First-principles data

formula; space group; case; functional; remark; result; observed
Be₂SSe; No. 115; -; r2SCAN0; -; calculated minimum direct energy gap 4.614 eV; -
ZrO₂; No. 12; -; PBEsol; -; calculated minimum direct energy gap 4.448 eV; ZrO2 (monoclinic, P21/c): smallest direct gap 5.3 eV (electron energy loss spectroscopy)
AlAs; No. 136; uniaxial strain ∥ [110]: -3.6%; M11; -; calculated minimum direct energy gap 6.091 eV; unstrained AlAs (F-43m): smallest direct gap 3.13 eV (Γ point)
Ag₄Zn₂Si₂Se₃S₅; No. 1; uniaxial strain ∥ [100]: +3%; GW (G₀W₀@r2SCAN); -; calculated minimum direct energy gap 2.526 eV; -
Hf2N2S; I4/mmm; -; LC-ωPBE; -; calculated minimum direct energy gap 7.724 eV; -
La₂YLuO₆; No. 14; -; PBE0; doubtful: the step to a band edge, which was taken from another method's bands, may not hold here; calculated minimum direct energy gap 7.150 eV; -
In₄Al₃P₄As₃; No. 160; -; r2SCAN; -; calculated minimum direct energy gap 1.257 eV; -
Ga2PBi; I-42d; -; AK13; -; calculated minimum direct energy gap 0.272 eV; -
Be2SnZn2Se5; Imm2; -; r2SCAN; -; calculated minimum direct energy gap 0.993 eV; -
BaCaBiPO₆; No. 146; -; HSE06; -; "calculated minimum direct energy gap 4.425 eV; direction-averaged hole mass mh (harmonic mean) 1.328 m₀"; -
ThCdNAs; R-3m; +1.5% uniaxial strain along [11-20], other dimensions held; PBEsol; -; calculated minimum direct energy gap 0.568 eV; -
InAl₃N₄; No. 156; -; r2SCANh; -; calculated minimum direct energy gap 2.513 eV; -
ZnGa₄P₄S; No. 160; +1% (11-20) biaxial strain; r2SCAN; -; calculated minimum direct energy gap 1.865 eV; -
GaB₂P₃; No. 156; -; r2SCANh; -; calculated minimum direct energy gap 2.099 eV; -
In₃GaP₃As; No. 8; -; SOGGA; -; calculated minimum direct energy gap 0.291 eV; -
AgZn₂I₅; No. 1; at p = 4.5 GPa; PBEsol; -; calculated minimum direct energy gap 2.033 eV; -
Li₄ZrS₄; No. 121; -; PBEsol; -; calculated minimum direct energy gap 3.213 eV; -
BeHgS2; P-4m2; -; HSE06; -; "calculated minimum direct energy gap 2.120 eV; direction-averaged hole mass mh (harmonic mean) 0.381 m₀"; -
W₂Mo₂S₇Se; No. 156; +0.75% (0001) biaxial strain; LDA; -; calculated minimum direct energy gap 1.190 eV; -
SiF₄; No. 217; -; DD-r2SCANH; -; calculated minimum direct energy gap 16.24 eV; -
K₂Ta₂SeS₃; No. 156; -; DD-RSH-CAM+SOC; -; calculated minimum direct energy gap 1.286 eV; -
HfZrTi₂Ni₄Ge₄; No. 6; -; HSE06; -; calculated minimum direct energy gap 0.818 eV; -
tetragonal YNbO4; I41/a; -1.5% uniaxial strain along [001]; optB86b-vdW; -; calculated minimum direct energy gap 4.015 eV; unstrained YNbO4 (monoclinic fergusonite, C2/c): band gap 4.56 eV (powder, 300 K, diffuse reflectance)
Na₂CaHfTe₄; No. 10; -2.4% (001) biaxial strain; HISS+SOC; -; "calculated minimum direct energy gap 0.695 eV; ΔE vs. the undeformed cell 8.257 meV/atom; mean in-plane normal stress in the tension-positive convention -1.852 GPa"; -